Formula	Space group	Case	Method	Remark	Result	measured
Ag2PdY3	P4/mmm	-	DFT-PBEsol	-	elastic stiffness coefficient c33 116.1 GPa; elastic stiffness coefficient c44 34.97 GPa; ν (Hill average) 0.335; aggregate compressional wave velocity VP 4.111 km s⁻¹; transverse wave speed cT in a polycrystalline solid 2.047 km s⁻¹; θD from the mean sound velocity 243.2 K	-
In2RhIr	Pmmm	-	DFT-r2SCAN	-	E_f -0.33 eV atom⁻¹	-
LaGdCo6B4	P6/mmm	-	DFT-PBEsol	-	cell volume per atom 10.8 Å³ per atom	-
Al2Ga2NSb3	Cm	-	DFT (LDA)	-	E_f -0.13 eV atom⁻¹	-
Pt3Hf5	P-4m2	in the Ti5Pt3 lattice	DFT-HSE06	doubtful	density of states N(E) averaged over approximately EF ± 0.2 eV 0.376 states/eV per atom	-
BSeF	Amm2	-	rVV10	-	lowest zone-center optical phonon frequency (negative if imaginary) 71.45 cm⁻¹	-
PtV	P4/mmm	+1% isotropic strain within the (001) plane	WC	-	cell volume per atom 14.0 Å³ per atom	unstrained PtV (P4/mmm): volume 14.08 Å³/atom (diffraction)
ZrSrP2O8	C2/m	-	DFT-PBEsol	-	lowest zone-center optical phonon frequency (negative if imaginary) -41.46 cm⁻¹; mean electronic dielectric constant ε∞ 3.111; n_avg (long-wavelength limit, mean over directions) 1.764	-